- Rb2K2SeS in Pmn21, +0.5% biaxial strain in the (010) plane: HSE06 calculated lowest direct bandgap 3.051 eV
- Au4La3LuO4 in #107: HSE06 (remark: doubtful: the gap is so narrow that the bands may be crossed or inverted) calculated lowest direct bandgap 0.111 eV
- AsBiSr3 in #59: r²SCANh+SOC calculated lowest direct bandgap 1.263 eV
- famatinite Cu3S4Sb in #121, (100)-plane biaxial strain: +1.6%: HSE06 (remark: doubtful) calculated lowest direct bandgap 0.750 eV [experimental value: unstrained Cu3S4Sb (famatinite, I-42m): band gap 0.74 eV (298 K)]
- CsCl-type potassium hydride in #221, (001)-plane biaxial strain: +2.4%: LDA calculated lowest direct bandgap 3.163 eV
- GeO8SrTa2 in #12, at the lattice parameters of SrGeV2O8: DSH calculated lowest direct bandgap 7.758 eV
- Ag2LaSe6Sr2Y in #8, at the lattice parameters of Sr2YLuAg2Se6: HISS+SOC calculated lowest direct bandgap 1.657 eV
- B2O6SnTi in #148, (11-20)-plane biaxial strain: -1.6%: HLE17 calculated lowest direct bandgap 1.871 eV
- LiMgNaTe2 in #156: vdW-DF2 calculated lowest direct bandgap 1.771 eV
- stannite copper cadmium germanium selenide in #121: HSE12s calculated lowest direct bandgap 1.188 eV [experimental value: band gap 1.29 eV (300 K)]
- Cl4F4KRb3 in #38, +3.6% shear, axes [001] and [100]: rev-vdW-DF2 calculated lowest direct bandgap 3.135 eV
- CdHg3S4 in #121: HSE06 calculated lowest direct bandgap 0.816 eV